DFT results

r2SCAN+rVV10 gives Ba$_{2}$CaLaTe$_{4}$ [P2/m, monoclinic] an average volume per atom of 37.4 Å^3/atom. r2SCAN+rVV10 gives K$_{2}$SiSeS$_{2}$ [C2/m, monoclinic] an average volume per atom of 27.6 Å^3/atom. r2SCAN+rVV10 gives C8H23AgN2O5 [P-1] an average volume per atom of 8.1 Å^3/atom. r2SCAN predicts that Sc$_{4}$Mg$_{3}$Fe [P4/mmm, tetragonal] has an average volume per atom of 21.7 Å^3/atom. r2SCAN gives RbNa$_{2}$B$_{6}$O$_{10}$Cl [P2$_{1}$2$_{1}$2$_{1}$, orthorhombic] an average volume per atom of 12.8 Å^3/atom. As measured, it has a volume of 12.81 Å³/atom (296 K, diffraction). r2SCAN gives Hf$_{2}$ZrNi$_{4}$P$_{4}$ [Pm, monoclinic] an average volume per atom of 14.5 Å^3/atom. r2SCAN gives Hf$_{6}$C [P-31m, trigonal] an average volume per atom of 20.2 Å^3/atom. r2SCAN predicts that Ba$_{2}$RhPt$_{4}$Sb$_{3}$ [P-4m2, tetragonal] has an average volume per atom of 23.3 Å^3/atom. r2SCAN+rVV10 gives RbKTl$_{2}$Br$_{4}$ [P2/m, monoclinic] an average volume per atom of 36.9 Å^3/atom. r2SCAN+rVV10 predicts that RbLaHg2Br8 [P-1] has an average volume per atom of 35.5 Å^3/atom. r2SCAN+rVV10 gives Ba4RhNBr2 [P2/m] an average volume per atom of 31.4 Å^3/atom. r2SCAN gives Na$_{4}$PbGe$_{2}$S$_{6}$ [C2, monoclinic] an average volume per atom of 22.9 Å^3/atom. r2SCAN predicts that Y$_{6}$Sc$_{2}$Mg [P4$_{2}$/mnm, tetragonal] has an average volume per atom of 30.4 Å^3/atom. r2SCAN gives MgRuGe [P4/nmm] an average volume per atom of 17.2 Å^3/atom. r2SCAN predicts that ZrTiAl [Cmcm] has an average volume per atom of 18.7 Å^3/atom. r2SCAN gives calcium metatantalate [P-31m, trigonal] an average volume per atom of 13.3 Å^3/atom. In experiments on CaTa2O6 (Pnma), the volume is 12.41 Å³/atom (diffraction). r2SCAN+U predicts that CsFe$_{2}$P$_{6}$O$_{18}$ [C2/m, monoclinic] has an average volume per atom of 14.6 Å^3/atom. r2SCAN predicts that Co$_{3}$In$_{4}$ [R-3m, rhombohedral] has an average volume per atom of 17.1 Å^3/atom. r2SCAN predicts that Ir$_{7}$Al [Fm-3m, cubic] has an average volume per atom of 14.1 Å^3/atom. r2SCAN predicts that matlockite-type barium chlorofluoride has an average volume per atom of 23.4 Å^3/atom. Measurements on it find a volume of 23.25 Å³/atom (diffraction). r2SCAN gives Sr$_{5}$Ca$_{4}$ [I4/mmm, tetragonal] an average volume per atom of 50.3 Å^3/atom. r2SCAN gives Ti$_{2}$CrNiIr$_{2}$Al$_{2}$ [P-4m2, tetragonal] an average volume per atom of 13.7 Å^3/atom. r2SCAN gives HfNb5C6 [C2/m] an average volume per atom of 11.4 Å^3/atom. r2SCAN+U predicts that Cu$_{2}$MnTi$_{3}$(PO$_{4}$)$_{6}$ [P1, triclinic] has an average volume per atom of 12.2 Å^3/atom.